Li₃LaAs₂ (lithium lanthanum arsenide) in P3̄m1, No. 164 was studied in r2SCAN, where its density equals 4.446 g/cm^3, its a-axis lattice constant equals 4.348 Å, its lattice parameter c equals 7.061 Å and its average La-site bond length (14 nearest neighbors) equals 3.373 Å. When it is measured, a = 4.357 Å (single crystal, single-crystal X-ray diffraction).

Within PBEsol, Be₃HgS₃Te in P3m1, No. 156 is found to have a heat of formation of -0.5 eV atom⁻¹.

Ga7AlSe5S3 in P3m1 (at 1 GPa) was studied in rev-vdW-DF2, where its atomic volume equals 23 A^3/atom.

Within M11, GeBr₄ in I4̄2m, No. 121 (at 6 GPa) is found to have a computed band gap Eg of 8.0 eV.

Within HSE06, TiSnPtS₆ (titanium tin platinum sulfide) in P3m1, No. 156 is found to have a computed lowest direct bandgap of 1.257 eV.

Within PBEsol, Mg2SnO4 in C2/m (+0.75% uniaxial strain along [100]) is found to have an elastic strain energy of 0.269 meV atom⁻¹ and a σ (uniaxial, tension positive) of 1.220 GPa.

Pb₃Sb₂O₈ in C2/m, No. 12 (-3% biaxial strain in the (001) plane) was studied in HSE06, where its computed band gap Eg equals 3.1 eV.

intermetallic TaNbNiAl in F4̄3m, No. 216 was studied in PBEsol, where its heat of formation equals 0.1 eV atom⁻¹.

CeRu2As2 in I4/mmm (+1% biaxial strain in the (001) plane) was studied in PBEsol, where its net magnetization equals 0.1 μB/atom. Experiment gives unstrained CeRu2As2 (I4/mmm) a saturation moment per atom of 0.234 μB (powder, in a saturating field, along c, 2 K, high-field magnetisation along the easy axis).

Pt₅PdTe₁₂ (platinum palladium telluride) in C2/m, No. 12 was studied in rev-vdW-DF2, where its atomic volume equals 26 A^3/atom.

Within r2SCAN, MnNb2O6 in P42/mnm (remark: doubtful) is found to have an electron band mass of 1.25 mₑ.

Within r2SCAN, intermetallic MgFeIrSn in F4̄3m, No. 216 is found to have a heat of formation of -0.1 eV atom⁻¹.

Ta₇Ge (tantalum germanide) in I4/mmm, No. 139 was studied in PET-OMat-S (machine-learned potential), where its compression modulus equals 176 GPa.

CsKPdSe₂ (cesium potassium palladium selenide) in Imm2, No. 44 was studied in MACE-MPA-0 (machine-learned potential), where its Hill shear modulus equals 8.95 GPa, its isotropic Young's modulus in the Voigt–Reuss–Hill (VRH) scheme equals 23.98 GPa, its Poisson's ratio (Hill) equals 0.339, its polycrystalline longitudinal elastic wave velocity vl equals 2.823 km s⁻¹, its aggregate shear-wave velocity VS equals 1.393 km s⁻¹ and its Debye temperature ΘD from the average sound velocity equals 147.6 K.

KCd₂Mg₂As₃ (potassium cadmium magnesium arsenide) in R3̄m, No. 166 was studied in r2SCAN-L (remark: doubtful: it includes the strain energy of another functional's geometry), where its heat of formation equals -0.5 eV atom⁻¹.

Within PBEsol, Ni₅PbGe (nickel lead germanide) in P4/mmm, No. 123 is found to have a heat of formation of 0.0 eV atom⁻¹.

Within r2SCAN, intermetallic Ni₃Fe in Pmmn, No. 59 is found to have a net magnetization of 1.3 μB/atom. Measurements on Ni3Fe (Cu3Au type, Pm-3m) find a saturation moment per atom of 1.2 μB (0 K, ordered state).

CsRb₂MnO₄ (cesium rubidium manganese oxide) in I4̄, No. 82 was studied in r2SCAN (remark: doubtful), where its directionally averaged hole effective mass (harmonic mean) equals 6.293 mₑ.

Within PET-OMat-S (machine-learned potential), WTa6 in I4/mmm (remark: without LO-TO splitting) is found to have a top zone-centre optical mode of 165 cm-1.

Within r2SCAN+D3(BJ), SrHOCl in P63mc (remark: doubtful) is found to have a directionally averaged hole effective mass (harmonic mean) of 4.614 mₑ.

Within HSE06, intermetallic CoCu₃ in Pm3̄m, No. 221 (spins up-up-down-down) (remark: doubtful) is found to have a total energy relative to the calculation initialised with parallel magnetic moments of -12.46 meV per Co atom.

SO₃ in P4̄2₁c, No. 114 (at 1 GPa) was studied in rev-vdW-DF2, where its atomic volume equals 13 A^3/atom. In the lab, SO3 (Pna21) at ambient pressure shows a volume of 14.34 Å³/atom (diffraction).

Mn₂InTaO₆ (manganese indium tantalum oxide) in R3, No. 146 was studied in PBEsol+SOC, where its net magnetization equals 0.0 μB/atom.

LiCs₂NF₆ in Fm3̄m, No. 225 (at 6 GPa) was studied in r2SCAN (remark: without LO-TO splitting), where its top zone-centre optical mode equals 466 cm-1.